Q: What does HSE06 give for Cd2GeSiAs4 (I-4, No. 82)?
A: The calculated bandgap energy is 0.92 eV.

Task: estimate the r2SCAN+SOC result for AuSb2 (Pnnm).
Answer: near-Fermi-level density of states (DOS, window half-width ≈ 0.4 eV) 0.410 states/eV per atom

Task: estimate the PBEsol result for LaGaF6 (Fm-3m).
Answer: V/N 18.6 A^3/atom

Task: estimate the TM result for cubic CaGeO3 perovskite (Pm-3m).
Answer: V/N 10.6 A^3/atom
In the lab, CaGeO3 (Pnma) shows a volume of 10.32 Å³/atom (diffraction).

Q: What does r2SCAN+rVV10 give for nickel disilicide (NiSi2) (Fm-3m, No. 225) (+1% uniaxial strain parallel to [110])?
A: The near-Fermi-level density of states (DOS, window half-width ≈ 0.2 eV) is 0.273 states/eV per atom, the Fermi velocity averaged over the Fermi surface is 6.567 10⁵ m/s, the Drude plasma energy ħω_p averaged over directions is 5.250 eV, the ρ × λ (directional average) is 14.27 10⁻¹⁶ Ω m², the E_strain is 0.333 meV/atom and the uniaxial stress σ (positive in tension) is 1.311 GPa.
In the lab, unstrained NiSi2 (Fm-3m) shows a plasma energy of 4.6 eV.

Q: What does LDA give for SrTiNiAs2 (I-4m2, No. 119)?
A: The near-Fermi-level density of states (DOS, window half-width ≈ 0.2 eV) is 0.240 states/eV per atom.

Task: estimate the HSE06 result for CoNiAg (I4mm, No. 107) (remark: doubtful: the cell isn't fully relaxed).
Answer: V/N 14.0 A^3/atom

Task: estimate the r2SCAN result for Pd4Au3Al (I4/mmm, No. 139).
Answer: bulk resistivity at room temperature 6.5 uOhm cm

Task: estimate the r2SCAN result for Ba3SnTi2O9 (P-3m1, No. 164).
Answer: formation enthalpy -3.09 eV atom⁻¹

Q: What does r2SCAN give for La4Pd2Zn2BC (I4/mmm)?
A: The V/N is 23.3 A^3/atom.

Q: What does PBEsol give for BeCd2ZnTe4 (R3m, No. 160) (remark: doubtful)?
A: The mean clamped-ion dielectric constant is 8.652 and the static refractive index n(0) averaged over directions is 2.941.

Task: estimate the SG4 result for K3NaTe4O10 (Pm, No. 6).
Answer: m_e* 1.22 m_0